Simulation summary

Cd2SSe [Pmn21] was studied in DFT (r2SCAN), where its arithmetic mean of the Voigt and Reuss shear moduli equals 16.12 GPa, its isotropic Young's modulus in the Voigt–Reuss–Hill (VRH) scheme equals 44.16 GPa, its Poisson's ratio (Hill) equals 0.369, its longitudinal sound speed in the polycrystalline material equals 3.891 km/s, its transverse acoustic velocity v_T in polycrystalline form equals 1.771 km/s and its Θ_D (elastic) equals 197.8 K.
Within DFT-PBE, the (110) surface of Mo1 Re1 S2 Te2 [Imm2] (15.3 Å film) is found to have a mean NN distance of 2.486 Å, a slab thickness between the outermost nuclei of 14.57 Å and a minimum nearest-neighbour distance of 2.293 Å.
Pb substituting for Al in Al1 As1 In1 P1 [P3m1] (1 in 9) was studied in optB88-vdW, where its computed width of the largest electronic gap close to E_F equals 0.416 eV and its computed HOMO-LUMO energy gap ΔE_HL equals 0.000 eV.
The (001) surface of LiAlO2 [P41212] (6.3 Å film) was studied in hybrid DFT (HSE06), where its computed minimum direct band gap equals 5.470 eV.
Within DFT (r2SCAN), Mo substituting for Co in Co2 Zr1 [Fd-3m] (25% Mo) is found to have a density of states within about 0.4 eV of the Fermi energy of 0.975 states/eV per atom.
Within DFT-PBE, a neutral F vacancy defect (2-fold site) in layered perovskite potassium tetrafluoronickelate(II) (28-atom cell, from the pure elements) is found to have an energy of formation of 4.7 eV.
Zr3Ti2C5 [C2/m] was studied in DFT-PBE, where its V/N equals 12 Å³/atom.
A neutral S antisite on the Se site in S3 Se1 W1 Zr1 [P3m1] (24-atom cell, from the pure elements) was studied in rev-vdW-DF2, where its energy of formation equals -0.7 eV.
A neutral Sb antisite on the Ge site (site 1 of 2) in Ga1 Ge2 Sb1 Te5 [P3m1] (36-atom cell, from the pure elements) was studied in rVV10, where its energy of formation equals -0.1 eV.
The (100) surface of copper gallium sulfide [Pmn2_1] (3.8 Å film) was studied in PBE+D3, where its EA equals 4.0 eV.
A neutral interstitial Cu atom in Al1 Ga2 P3 [P3m1] (24-atom cell) was studied in PBE+U (remark: doubtful), where its net spin magnetic moment per cell equals 0.081 μ_B and its maximum atom-resolved spin moment equals 0.009 μ_B.
Within DFT-PBEsol, the (010) surface of SnSiO4 [Cmmm] (12.9 Å film) is found to have a specific surface energy of 1.2 J/m2.
Within DFT-PBEsol, a (001) slab of niobium carbide (about 11 Å thick, with Ti for the outermost Nb) is found to have a density of states within about 0.2 eV of the Fermi energy of 0.421 states/eV per atom.
magnesium orthostannate [Pbam] was studied in DFT-PBE, where its ΔE_f equals -2.2 eV atom⁻¹.
LaYAl2O6 [R32] was studied in DFT-PBE, where its one-third of the trace of the high-frequency dielectric tensor equals 4.455, its orientationally averaged refractive index in the long-wavelength limit equals 2.111 and its refractive index difference n_e − n_o equals -0.038.
In the lab, Cl8 Li6 Ni1 (Fm-3m) shows a = 10.235 Å (powder, X-ray diffraction). Within DFT-PBE, Cl8 Li6 Ni1 [Fm-3m] is found to have an a of 10.27 Å.
Within DFT-PBEsol, LiNbO3-type zinc metagermanate [R3c] is found to have a computed band gap E_g of 1.7 eV.
Within PBE0@PBE, a neutral Si antisite on the Ge site (site 2 of 2) in Ge2 N8 Si2 Sn1 Zr1 [Pm] (28-atom cell) is found to have a computed width of the largest electronic gap close to E_F of 3.823 eV and a computed HOMO-LUMO energy gap ΔE_HL of 3.823 eV.
When PbF2 (Fm-3m) is measured, the longitudinal speed of sound is 3.407 km/s (fluorite, 298 K, Hill average of single-crystal elastic constants, resonance), the transverse speed of sound is 1.7 km/s (fluorite, single crystal, 298 K, Hill average of single-crystal constants, resonance) and the Debye temperature is 219 K (cubic). beta-lead fluoride was studied in PET-MAD-S 1.6 (machine-learned potential), where its longitudinal sound speed in the polycrystalline material equals 3.716 km/s, its transverse acoustic velocity v_T in polycrystalline form equals 1.796 km/s and its Θ_D (elastic) equals 232.1 K.
AgBS2 [I-42d] was studied in PBEsol+D3, where its elastic stiffness coefficient c44 equals -9.81 GPa.
The (11-20) surface of Be1 Cd1 S1 Se1 [R3m] (5.8 Å film) was studied in DFT-PBE (remark: doubtful: it includes the strain energy of another functional's geometry), where its specific surface energy equals 0.3 J/m2.
NiAg [R-3m] was studied in DFT-PBEsol (remark: doubtful), where its density of states within about 0.2 eV of the Fermi energy equals 1.020 states/eV per atom.
Within DFT-PBEsol, dolomite-type BaB2TiO6 is found to have a computed width of the largest electronic gap close to E_F of 2.570 eV and a computed HOMO-LUMO energy gap ΔE_HL of 2.570 eV.
Within DFT (LDA), A15 Nb3Ge [Pm-3n] (remark: doubtful: the average over energy may be far from the value at the Fermi level itself, and can even change the other way) is found to have a density of states within about 0.4 eV of the Fermi energy of 1.007 states/eV per atom.